Calculations on 1T-TiS₂ with BEEF-vdW yield a formation energy per atom of -1.3 eV atom⁻¹. In the lab, TiS2 (P-3m1) shows a formation enthalpy of -407.1 kJ/mol (hexagonal, 298 K).

With r2SCAN, we obtain for KAg₂SbS₄ (I-42m, #121) a lattice parameter a of 6.857 Å and a cell length c of 8.640 Å. As measured, KAg2SbS4 (I-42m) has a = 6.886, c = 8.438 Å (crystal structure determination).

Calculations on KPb₂Cl₅ (P2₁/c, #14) with PBEsol (remark: it relaxed far from the starting structure) yield a calculated minimum direct energy gap of 3.68 eV. Experimentally, it has a band gap of 4.79 eV (monoclinic).

Calculations on Tl₃TaS₄ (I-43m, #217) with PBE+D3 yield a volume of 28 Å³/atom. As measured, it has a volume of 28.20 Å³/atom (diffraction).

Calculations on Ni₃₁Si₁₂ (P321, #150) with vdW-DF3-opt2 yield a lattice parameter a of 6.638 Å and a cell length c of 12.221 Å. In experiments on Ni31Si12 (P321), a = 6.671, c = 12.288 Å (hexagonal, X-ray diffraction).

Calculations on Heusler Ni₂TiIn with revPBE yield a volume of 15 Å³/atom.

Calculations on hcp Mg (P63/mmc) with HSE06 yield an elastic constant C33 of 72.7 GPa, an elastic constant C44 of 22.2 GPa and an elastic constant C66 of 18.1 GPa. Measurements on Mg (P63/mmc) find a C33 of 61.7 GPa (hcp, single crystal, 298 K), a C44 of 16.4 GPa (hcp, single crystal) and a C66 of 16.9 GPa (hexagonal, single crystal, 298 K).

With HSE06, we obtain for NaCl-type TbN (remark: 4f levels left out) a calculated minimum direct energy gap of 1.15 eV.

Calculations on C15 LuRh₂ with rVV10 yield a volume of 18 Å³/atom. Experiment gives it a volume of 17.04 Å³/atom (diffraction).

Calculations on Pb2MnO4 (P-421c) with optB88-vdW yield a formation energy per atom of -1.6 eV atom⁻¹.

Calculations on BeBr2 (Ibam) with r²SCAN+D4 yield a lattice parameter a of 5.584 Å, a lattice parameter b of 10.495 Å and a cell length c of 5.532 Å. As measured, it has a = 5.569, b = 10.405, c = 5.543 Å (diffraction, on the paper's own axes).

With PBE, we obtain for LuNiC₂ (Amm2, #38) a volume of 12 Å³/atom.

With PET-MAD (a learned potential that was trained on r²SCAN), at its own relaxed structure and not DFT's, we obtain for cerussite (PbCO3) (Pnma) a volume of 14 Å³/atom. In experiments on it, the volume is 13.54 Å³/atom (diffraction).

Calculations on defect chalcopyrite HgGa₂S₄ (I-4, #82) (based on the r2SCAN crystal structure) with LC-ωPBE yield a calculated band gap of 7.5 eV. As measured, HgGa2S4 (I-4) has a band gap of 2.84 eV.

With r²SCANh, we obtain for almandine garnet Fe₃Al₂Si₃O₁₂ a volume of 9 Å³/atom. As measured, Fe3Al2Si3O12 (Ia-3d) has a volume of 9.57 Å³/atom (293 K, diffraction).

With PBE, we obtain for epsilon-Cu₃Sn (Cmcm, #63) a lattice parameter a of 5.538 Å, a lattice parameter b of 48.610 Å and a cell length c of 4.339 Å. When it is measured, a = 5.519, b = 47.768, c = 4.332 Å (293 K, diffraction, on the paper's own axes).

With PBEsol, at 300 K with vibrations, on the crystal relaxed again in that, we obtain for chalcopyrite ZnGeP2 (I-42d) a volume of 20 Å³/atom. Experimentally, it has a volume of 20.05 Å³/atom (diffraction).

With r²SCAN+D3, we obtain for tetragonal BaO₂ (I4/mmm, #139) a static k value of 13. Experiment gives BaO2 (I4/mmm) a static permittivity of 10.7 (298 K, at 2 MHz).

Calculations on rock-salt EuTe with vdW-DF2 yield a transverse optical phonon frequency at the Γ point of 96.1 cm⁻¹. Experimentally, EuTe (Fm-3m) has a zone-centre TO phonon of 111.7 cm⁻¹ (2 K, IR measurements).

Calculations on zinc-blende InAs (F-43m) with revTPSS yield a bulk modulus B of 53 GPa. In experiments on it, the bulk modulus is 60 GPa (zincblende).

Calculations on CaAlSiN₃ (Cc, #9) with HSE06 yield a lattice parameter a of 9.848 Å, a lattice parameter b of 5.646 Å, a cell length c of 5.033 Å and an angle β between lattice vectors a and c of 90.11 °.

With r²SCAN, corrected for spin-orbit coupling, we obtain for α-CoI₂ (P-3m1, #164) a formation energy per atom of -0.2 eV atom⁻¹. When it is measured, the formation enthalpy is -88.7 kJ/mol (298 K).

With HSEsol, we obtain for pyrite-type PtSb₂ (Pa-3, #205) a volume of 22 Å³/atom. Experimentally, PtSb2 (Pa-3) has a volume of 22.28 Å³/atom (diffraction).

With B3LYP, we obtain for HgSO₄ (Pmn2₁, #31) a volume of 14 Å³/atom. Experiment gives it a volume of 12.65 Å³/atom (diffraction).